Computed values

layered perovskite NaLaTiO4 / DFT-PBEsol / mean atomic volume: 13.2 Å³ per atom
IrGe (Pnma) / PET-OMat-S (machine-learned potential) / mean atomic volume: 16.0 Å³ per atom; vs observed: volume 15.37 Å³/atom (diffraction)
alpha-cristobalite SiO2 (P4_12_12) / DFT-PBEsol / mean atomic volume: 14.9 Å³ per atom; vs observed: volume 14.40 Å³/atom (338 K, diffraction)
ordered Cd0.6Zn0.4Se0.6S0.2Te0.2 (Cm) / HSE12s / mean atomic volume: 26.8 Å³ per atom
Hg2I4BrCl (P1) / HSE06+D3 / mean atomic volume: 41.3 Å³ per atom
MoFe2AlN (P4/mmm) / SevenNet-l3i5 (machine-learned potential) / mean atomic volume: 11.4 Å³ per atom
C (Fd-3m), -2.4% uniaxial strain along [111] / DFT-PBEsol / mean atomic volume: 5.5 Å³ per atom; vs observed: unstrained C (Fd-3m): volume 5.67 Å³/atom (313 K, diffraction)
RuO2 (P42/mnm) / DFT-HSE06 / mean atomic volume: 10.2 Å³ per atom; vs observed: volume 10.45 Å³/atom (diffraction)